Computed values

| Compound | Symmetry | Case | Method | Remark | Result | experiment |
|---|---|---|---|---|---|---|
| BeHg₄Te₅ | Imm2, #44 | - | DFT (LDA) | - | volume per atom 30.8 Å³ per atom | - |
| SbScSe2Te | R3m | - | optB88-vdW | - | E_form -0.86 eV atom⁻¹ | - |
| Ru₁₀CrNb₅B₄ | P4/m, #83 | - | DFT-PBE | - | volume per atom 13.2 Å³ per atom | - |
| CuAl2-type Ta2Ni | I4/mcm | - | DFT-PBEsol | - | volume per atom 15.2 Å³ per atom | volume 15.55 Å³/atom (diffraction) |
| MgCd2Se3 | P21 | - | HSE03 | - | computed band gap 2.00 eV | - |
| MoVTiN₃ | P3m1, #156 | P = 4.5 GPa | DFT-PBE | - | volume per atom 9.3 Å³ per atom | - |
| Fe₂CoO₄ | Fd3̄m, #227 | +0.5% equibiaxial strain in (001) | SevenNet-0 (machine-learned potential) | - | volume per atom 11.2 Å³ per atom | - |
| cubic WNa₂O₄ | - | -4.5% axial strain in the [111] direction | DFT (LDA) | - | electron effective mass m* 0.52 m₀ | - |
| ZrHfC2 | P4/mmm | - | PET-OMat-S (machine-learned potential) | - | volume per atom 12.8 Å³ per atom | - |
| LiSbO2 | R-3m | - | MACE-MPA-0 (machine-learned potential) | - | C44 30.74 GPa; isotropic Poisson ratio (VRH) 0.397; polycrystalline longitudinal elastic wave velocity v_l 4.487 km/s; isotropic aggregate V_S 1.858 km/s; θ_D^el 266.1 K | - |
| ordered IrIn₁.₂₅Ga₀.₇₅ | P4̄3m, #215 | - | DFT-PBEsol | - | volume per atom 19.6 Å³ per atom | - |
| CoFeSi | P3̄m1, #164 | - | DFT-PBE | doubtful | density of states N(E) averaged over approximately E_F ± 0.2 eV 0.526 states/eV per atom; spin polarisation in the vicinity of the Fermi level -0.34 % | - |
| ordered Mg₀.₅Zn₀.₅O | C2/m, #12 | -1% axial strain in the [001] direction | DFT-PBEsol | - | energy relative to the unstrained structure 0.810 meV per atom; axial stress under uniaxial loading (tensile positive) -2.530 GPa | - |
| Co₆TiGe₆ | P6/mmm, #191 | -3% equibiaxial strain in (0001) | DFT-PBEsol | doubtful | energy relative to the unstrained structure 29.47 meV per atom | - |
| ordered GaSbP₀.₅As₁.₅ | Cm, #8 | - | r2SCAN+D3(BJ) | doubtful | density of states N(E) averaged over approximately E_F ± 0.2 eV 0.064 states/eV per atom | - |
| K2NiF4-type MoSr₂O₄ | - | P = 12 GPa | DFT-PBEsol | - | density of states N(E) averaged over approximately E_F ± 0.2 eV 0.319 states/eV per atom | - |